Simulation summary

HLE17 predicts that InVO₄-V has a theoretical band gap E_g of 1.65 eV. HSE06 predicts that Hg3BeS4 (R3m) has a theoretical band gap E_g of 0.97 eV. SCAN0 gives NaGaS₂ (I-42d) a theoretical band gap E_g of 4.78 eV. LDA gives orthorhombic SnSe (Pnma) (+4.5% shear strain between [100] and [001]) a theoretical band gap E_g of 0.49 eV. Experiment gives unstrained SnSe (orthorhombic Pnma layered) a band gap of 0.86 eV (300 K, earlier reports).